Crystal	Space group	Case	observed	Method	Remark	Result
ScPd6Ge2	P-62m	-	-	HSE06	-	DOS within ~0.2 eV of EF 0.176 states/eV per atom
HfSn2S6	-	2D form	-	LDA	-	VBM depth below vacuum 6.8 eV
Au2CsAs	Cmcm	-	-	r²SCAN	-	lattice parameter a 4.755 Å; lattice parameter b 14.80 Å; c lattice constant 7.608 Å; theoretical density 7.465 g cm⁻³; average nearest-neighbor distance ⟨dNN⟩ 2.758 Å
ScAuGa	C2/m	-	-	TM	doubtful: it includes the strain energy of another functional's geometry	energy per atom referenced to the P-6m2 structure 17.30 meV atom⁻¹
CuAuPtSc	Pmmm	-	-	HSE06	-	DOS within ~0.2 eV of EF 0.464 states/eV per atom; avg. Fermi velocity vF 5.496 10⁵ m/s
Zr2WNbS8	P3m1	under 1 GPa	-	r2SCAN+D3(BJ)-ATM	-	DOS within ~0.4 eV of EF 0.320 states/eV per atom
RhCo3Y2B4C2	C222	-	-	r²SCAN	doubtful: the average over energy may be far from the value at the Fermi level itself, and can even change the other way	DOS within ~0.4 eV of EF 0.686 states/eV per atom
FeZrScGe2	C2/m	-	-	r2SCAN+rVV10	-	formation energy -0.7 eV per atom
AlCsSe2	C2/c	-	-	rSCAN	doubtful: it includes the strain energy of another functional's geometry	formation energy -1.4 eV per atom
Al4Ga2P3Sb3	P-4m2	-1.2% isotropic strain within the (001) plane	-	HSE06	doubtful	CBM effective mass 0.19 mₑ
Ta2O5	C2/m	uniaxial [001] strain of +0.8%	unstrained Ta2O5 (Amm2): band gap = 4.0 eV (powder, diffuse reflectance)	GGA-PBEsol	-	calculated electronic band gap 3.2 eV
Sc2CF2	R-3m	-	-	r2SCAN+rVV10	-	CBM effective mass 0.67 mₑ
YLuCu2Si2	P-6m2	on the lattice of LuScCu2Si2	-	GGA-PBEsol	-	average nearest-neighbor distance ⟨dNN⟩ 2.519 Å; mean distance between the yttrium site and the 12 closest atoms 2.940 Å
spinel Al2CdO4	-	under 4 GPa	-	HSE06	-	average volume per atom 10 Å³/atom
GaAu4Ca2Ge3	P-4m2	under 2 GPa	-	r²SCAN	-	volume change -2.195 %
Sn2AlCo2	P-3m1	-	-	r²SCAN	-	theoretical density 8.026 g cm⁻³; average nearest-neighbor distance ⟨dNN⟩ 2.535 Å; lattice parameter a 4.182 Å; c lattice constant 5.221 Å; mean distance between the tin site and the 11 closest atoms 2.806 Å
IrRuO4	Pmn21	-	-	PBEsol+DMFT	-	calculated electronic band gap 0.0 eV
ZnNiY2O6	R-3	-	-	HSE06	-	CBM effective mass 1.58 mₑ
Cu3MoS4	P-43m	-	-	GGA-PBEsol	-	bulk modulus B 39 GPa
Pb2CoMn3V2	R3m	-	-	r²SCAN	-	formation energy 0.5 eV per atom
MnAg2BaS4	I222	-	-	optB88-vdW	doubtful: it includes the strain energy of another functional's geometry	formation energy -0.9 eV per atom
Sb2S3	P21/m	-	-	r2SCAN+D4	-	harmonic mean of the directional hole effective masses 0.280 mₑ; median of the optical transition energies 3.105 eV
MnCaAs2	I4/mmm	under 1.5 GPa	-	HSE06	-	net spin moment 0.0 μB per atom
GaV2C MAX phase	-	-2.4% isotropic strain within the (10-10) plane	-	PBEsol+DMFT	-	largest local d moment surviving at long times in the paramagnet 0.147 μ_B; largest unscreened (instantaneous) d-shell local moment 1.785 μ_B; ratio of the quasiparticle effective mass to the band mass 1.202
ZnIr2Mn	Fm-3m	-	-	AM05	not the ground state	DOS within ~0.2 eV of EF 0.677 states/eV per atom; avg. Fermi velocity vF 2.824 10⁵ m/s; DOS spin polarization near EF 87.60 %; highest spin magnetic moment among all atomic sites 2.898 μ_B
vacancy-ordered double perovskite PtCs2I6	-	+0.75% isotropic strain within the (111) plane	-	PET-MAD-S 1.6 (machine-learned potential)	-	strain energy 0.290 meV atom⁻¹; mean biaxial stress (tension positive) 0.146 GPa
In4CuNi2	R-3m	-	-	r²SCAN	-	average nearest-neighbor distance ⟨dNN⟩ 2.552 Å; lattice parameter a 4.209 Å; mean radius of the first coordination shell around the indium site 2.844 Å
Au5Ti3	P4/mmm	-	-	r²SCAN	-	lattice parameter a 3.429 Å; c lattice constant 11.56 Å; theoretical density 13.78 g cm⁻³; average nearest-neighbor distance ⟨dNN⟩ 2.805 Å; d_min(Ti–first shell) 2.799 Å; d_max from Ti to its first coordination shell 2.953 Å
MoHf2	C2/m	-	-	BLYP	-	DOS within ~0.2 eV of EF 0.921 states/eV per atom
GaZnRu2	I4/mmm	constrained to the Fe2ZnGa lattice	-	HSE06	-	DOS within ~0.4 eV of EF 0.645 states/eV per atom
GaFeVC	P63mc	-	-	MACE-MPA-0 (machine-learned potential)	-	lowest zone-center optical phonon frequency (negative if imaginary) 76.04 cm⁻¹
Zr3Ba4Se10	I4/mmm	-	-	GW (G₀W₀@r2SCAN)	-	calculated smallest direct gap 1.067 eV